Simulation summary

Compound & Space group & Case & Theory & Remark & Result & measured \\
\hline
hexagonal AlB5N6 & P-6m2, No. 187 & - & PBE+D4 & doubtful: it includes the strain energy of another functional's geometry & enthalpy of formation -0.81 eV per atom & - \\
tetragonal SrBi2TiO6 & P4/mmm, No. 123 & - & PBEsol & - & volume per atom 15.7 Å^3/atom & - \\
hexagonal ZrWC2 & P-6m2, No. 187 & uniaxial strain ∥ [1-100]: +2.4% & PBEsol & - & a-axis length 3.088 Å; c-axis length 5.767 Å; density 10.60 g/cm3; avg. NN distance r_NN 2.235 Å; smallest first-neighbour distance of zirconium 2.369 Å; first-shell Zr bond distance (max.) 2.371 Å & - \\
SnPt3S2Se6 & - & nanosheet, uniaxially strained by -0.8% along a shortest lattice vector & PBE & - & ionization potential (IP) 5.40 eV & - \\
monoclinic Cu2CdSnO4 & C2/m, No. 12 & (001) plane strained biaxially by +2% & PBEsol+U & - & volume per atom 14.1 Å^3/atom & - \\
hexagonal KYMn2O6 & P-6m2, No. 187 & - & SevenNet-l3i5 (machine-learned potential) & - & volume per atom 12.3 Å^3/atom & - \\
orthorhombic Sc3CoC4 & Immm, No. 71 & uniaxial strain ∥ [100]: -1% & PBEsol & - & volume per atom 10.8 Å^3/atom & unstrained Sc3CoC4 (Immm): volume 11.11 Å³/atom (293 K, diffraction) \\
ordered In0.5Ga0.5Se & - & nanosheet & HSE06@PBE & doubtful & electron affinity (EA) 4.21 eV & - \\
tetragonal Na2HgO2 & I4/mmm, No. 139 & [100]–[001] shear strain: +3.6% & PBE & - & elastic strain energy 0.875 meV/atom; shear stress σ_s 0.459 GPa & - \\
cubic Mo3Ir & Pm-3n, No. 223 & - & PBE & - & density of states within about 0.2 eV of the Fermi energy 1.173 states/eV per atom & - \\
orthorhombic SrYV3O7 & Cmm2, No. 35 & - & PBE+U & - & volume per atom 15.1 Å^3/atom & - \\
tetragonal ordered Hf0.5Zr0.5Se2 & P-4m2, No. 115 & - & PBE & - & volume per atom 24.2 Å^3/atom & - \\
WMoSi4 & P2 & -1% biaxial strain in the (001) plane & PBEsol & - & first-shell Si bond distance (max.) 2.688 Å; ε_⊥ (normal to the (001) plane) 0.532 % & - \\
Sb2SeTe2 & - & nanosheet & PBEsol & - & electron affinity (EA) 4.34 eV & - \\
Hf2TiO6 & P-3m1 & - & PBEsol & - & a-axis length 3.516 Å; c-axis length 8.478 Å; density 9.164 g/cm3; avg. NN distance r_NN 2.104 Å & - \\
Sc2Mn2N3Cl3 & P-6m2 & - & SevenNet-l3i5 (machine-learned potential) & - & volume per atom 15.8 Å^3/atom & - \\